Calculated properties

WSeTe in Pnma, #62 / PBE+D3(BJ) / mean atomic volume: 22.4 Å^3/atom
Nb2Hf4TiTaSi8 in Cmmm, #65 / r2SCAN meta-GGA / mean atomic volume: 16.3 Å^3/atom
copper / DFT-LDA / mean atomic volume: 11.0 Å^3/atom; vs lab value: volume = 11.81 Å³/atom (diffraction)
Rh4CoFe3Sc4 in P2/m, #10 / PET-OMat-S (machine-learned potential) / mean atomic volume: 15.4 Å^3/atom
Al5PAs3Sb in Imm2 / PET-MAD-S 1.6+D3(BJ) (machine-learned potential) / mean atomic volume: 23.3 Å^3/atom
W2MoS4Se2 in Cm / PBE+D3(BJ) / mean atomic volume: 18.1 Å^3/atom
Mg4SO3 in Pm-3m / GGA-PBE / mean atomic volume: 12.0 Å^3/atom
Al8Cu2RuCo in I4/mmm, #139 / GGA-PBEsol / mean atomic volume: 15.8 Å^3/atom
AlI3O9 in P63 / SevenNet-l3i5 (machine-learned potential) / mean atomic volume: 14.8 Å^3/atom
AlInO3 in R-3c, #167 / GGA-PBE / mean atomic volume: 10.3 Å^3/atom
ordered HgSe0.8Te0.2 in I-4m2, #119 / MACE-MPA-0 (machine-learned potential) / mean atomic volume: 32.3 Å^3/atom
GaAl6 in C2/m / DFT-LDA / mean atomic volume: 15.8 Å^3/atom
ordered Al0.5In0.5GaO3 in R3, #146 / MACE-MPA-0 (machine-learned potential) / mean atomic volume: 10.4 Å^3/atom
VNbTiHfO8 in Pm, #6 / PET-OMat-S (machine-learned potential) / mean atomic volume: 11.7 Å^3/atom
SnHfGeSi3N8 in Pm, #6 / GGA-PBE / mean atomic volume: 13.0 Å^3/atom
GaCuI4 in C2/m, #12 / PBE+D3(BJ) / mean atomic volume: 30.5 Å^3/atom; vs lab value: GaCuI4 (I-4): volume = 35.91 Å³/atom (diffraction)
ordered Cd0.25Hg0.75S in P-43m, #215 / r2SCAN meta-GGA / mean atomic volume: 26.1 Å^3/atom
Hf3TiO8 in Immm / MACE-MPA-0 (machine-learned potential) / mean atomic volume: 12.2 Å^3/atom
Mo2W in Fmmm, #69 / PET-OMAD-S (machine-learned potential) / mean atomic volume: 15.5 Å^3/atom
Al3GaIn2SbAs5 in Cm, #8 / PET-OMat-S (machine-learned potential) / mean atomic volume: 26.5 Å^3/atom
ordered Al0.75Ga0.25Sb0.25As0.75 in R3m, #160 / GGA-PBEsol / mean atomic volume: 24.4 Å^3/atom
InGaO3 in Cm, #8 / MACE-MPA-0 (machine-learned potential) / mean atomic volume: 12.7 Å^3/atom; vs lab value: InGaO3 (P63/mmc): volume = 11.42 Å³/atom (diffraction)
GeSc2SeTe3 in Imm2, #44 / DFT-LDA / mean atomic volume: 26.1 Å^3/atom
ordered Hf0.5Ti0.5NbO4 in C222, #21 / SevenNet-0 (machine-learned potential) / mean atomic volume: 13.3 Å^3/atom
cubic perovskite cesium cadmium trichloride / MACE-MPA-0 (machine-learned potential) / mean atomic volume: 30.5 Å^3/atom; vs lab value: volume = 28.12 Å³/atom (diffraction)
FeW7Ni2 in Amm2 / GGA-PBEsol / mean atomic volume: 14.3 Å^3/atom
Ni2GeSi in P21 / GGA-PBEsol / mean atomic volume: 11.9 Å^3/atom
ZnNiS4 in P2_1/c, #14 / r2SCAN meta-GGA / mean atomic volume: 16.1 Å^3/atom
Mo3Nb2 in I4/mmm, #139 / PET-MAD-S 1.6 (machine-learned potential) / mean atomic volume: 16.6 Å^3/atom
tungsten mononitride in P6_3mc, #186 / GGA-PBEsol / mean atomic volume: 11.6 Å^3/atom; vs lab value: WN (P-6m2): volume = 10.23 Å³/atom (diffraction)
ordered Ga0.8Al0.2As0.6Sb0.4 in Cm, #8 / PET-OMAD-S+D3(BJ) (machine-learned potential) / mean atomic volume: 24.1 Å^3/atom
In3AlBP5 in Cm, #8 / GGA-PBE / mean atomic volume: 21.7 Å^3/atom